DFT results

Calculations on KYO2 [P63/mmc] with HSE06 yield a calculated band gap of 5.8 eV.

With PBEsol, we obtain for CsUO3Br [P21/m] (+3% uniaxial strain along [010]) a calculated band gap of 1.8 eV.

Calculations on Hf4VSSe9 [P3m1] with HSE06+D3(BJ) yield a calculated band gap of 0.0 eV.

Calculations on In2Ga3AlAs6 [C222] (+1.5% biaxial strain in the (001) plane) with HSE06 yield a calculated band gap of 0.9 eV.

In experiments on unstrained NbC (Fm-3m), the band gap is 0 eV (a metal, no gap). Calculations on niobium monocarbide [P-6m2] (+0.8% uniaxial strain along [0001]) with r2SCAN yield a calculated band gap of 0.0 eV.

Calculations on Ag3Co3Al [R3m] (no spin) with PBEsol yield a calculated band gap of 0.0 eV.

Calculations on NbMoAl6 [P4/mmm] (-3% uniaxial strain along [001]) with PBEsol yield a calculated band gap of 0.0 eV.

With MVS, we obtain for CoAg2CuSn4 [P3m1] a calculated band gap of 0.0 eV.

Calculations on Pb3Sc2O6 [I4/mmm] with mBJ yield a calculated band gap of 2.3 eV.

With TASK, we obtain for RbNaCdTe2 [P2/m] a calculated band gap of 2.9 eV.

Calculations on C4H12Al2B12Cl12 [P21/c] (at 2 GPa) with HSE06+D3 yield a calculated band gap of 4.4 eV.

Calculations on InB3P3As [Cm] with TASK yield a calculated band gap of 0.3 eV.